DFT results

At the PET-OMAD-S (machine-learned potential) level, monoclinic CdAl2Se4 in C2 shows an average volume per atom of 25.3 Å³/atom. Experimentally, CdAl2Se4 (I-4) has a volume of 25.20 Å³/atom (diffraction).
At the SevenNet-0 (machine-learned potential) level, MgSiN2 in P3m1 shows an average volume per atom of 11.2 Å³/atom.
At the MACE-MPA-0 (machine-learned potential) level, orthorhombic InAl3Sb4 in Pmm2 shows an average volume per atom of 31.3 Å³/atom.
At the SevenNet-l3i5 (machine-learned potential) level, L12 Ag3Au in Pm-3m shows an average volume per atom of 18.0 Å³/atom.
At the PBE level, hexagonal YRe2 in P63/mmc shows an average volume per atom of 18.7 Å³/atom.
According to SevenNet-0+D3(BJ) (machine-learned potential), orthorhombic Ca12Bi2PSb3O3 in Fmm2 has an average volume per atom of 24.6 Å³/atom.
At the PBEsol level, orthorhombic Na2GeO3 in Cmc21 shows an average volume per atom of 13.9 Å³/atom. In experiments on it, the volume is 13.78 Å³/atom (diffraction).
According to GFN1-xTB (tight binding), cubic Sn3Ge5 in P-43m has an average volume per atom of 27.1 Å³/atom.
According to PET-OMat-S+D3(BJ) (machine-learned potential), monoclinic HfVO4 in P21 has an average volume per atom of 10.4 Å³/atom.
At the r2SCAN level, orthorhombic HfGeO4 in Cmmm shows an average volume per atom of 11.0 Å³/atom. Experiment gives HfGeO4 (I41/a) a volume of 10.34 Å³/atom (diffraction).
According to PBEsol, tetragonal Mg2SSe in P-4m2 has an average volume per atom of 24.3 Å³/atom.
According to PBE+D3(BJ), monoclinic HfTe2 in C2/m has an average volume per atom of 28.6 Å³/atom.
At the r2SCAN level, TiGeSi2O8 in C2 shows an average volume per atom of 15.8 Å³/atom.
According to PET-OMat-S (machine-learned potential), tetragonal LaFe2Si2 in I4/mmm has an average volume per atom of 16.3 Å³/atom.
According to MACE-MPA-0 (machine-learned potential), monoclinic ZrTa3C4 in P21/m has an average volume per atom of 11.6 Å³/atom.
According to PET-OMat-S+D3(BJ) (machine-learned potential), trigonal CdHgSTe in P3m1 has an average volume per atom of 30.0 Å³/atom.
According to PBEsol, hexagonal CoAg in P-6m2 has an average volume per atom of 13.8 Å³/atom.
According to PBE, brezinaite (Cr3S4) in C2/m has an average volume per atom of 16.9 Å³/atom. In the lab, it shows a volume of 15.71 Å³/atom (diffraction).
At the CHGNet 0.3.0 (machine-learned potential) level, CoNiZr2O6 in R3 shows an average volume per atom of 11.9 Å³/atom.
At the GFN1-xTB (tight binding) level, orthorhombic Al3As2P in Cmc21 shows an average volume per atom of 21.5 Å³/atom.
According to PBEsol, orthorhombic Ga3AsP2 in Cmc21 has an average volume per atom of 20.9 Å³/atom.
At the PET-OMat-S (machine-learned potential) level, monoclinic Li8Au4Ga2AsP in Pm shows an average volume per atom of 15.1 Å³/atom.
According to EAM (force field), orthorhombic Ti in Cmcm has an average volume per atom of 17.9 Å³/atom. Measurements on Ti (P63/mmc) find a volume of 17.66 Å³/atom (diffraction).
At the PBE level, CsRbCd2F6 in Fm-3m shows an average volume per atom of 18.6 Å³/atom.
At the PBEsol level, orthorhombic ScS in Immm shows an average volume per atom of 17.1 Å³/atom. Experimentally, ScS (Fm-3m) has a volume of 17.23 Å³/atom (diffraction).
According to MACE-MPA-0 (machine-learned potential), Ba4Zr2SnPbO12 in I4/mmm has an average volume per atom of 15.5 Å³/atom.
According to PBE, monoclinic SnPbSi2Ge4 in Cm has an average volume per atom of 26.3 Å³/atom.
At the PBE level, orthorhombic TaMo4 in Fmmm shows an average volume per atom of 16.2 Å³/atom.
At the PBE+D3(BJ) level, orthorhombic CdHg3I2Br6 in Pmm2 shows an average volume per atom of 35.2 Å³/atom.
At the PBEsol level, marcasite FeS2 in Pnnm shows an average volume per atom of 13.0 Å³/atom. Measurements on it find a volume of 13.61 Å³/atom (diffraction).
According to PET-OMAD-S (machine-learned potential), monoclinic Ta4NbC5 in C2/m has an average volume per atom of 11.0 Å³/atom.
According to MACE-MPA-0 (machine-learned potential), hexagonal Zr3MoN4 in P-6m2 has an average volume per atom of 11.8 Å³/atom.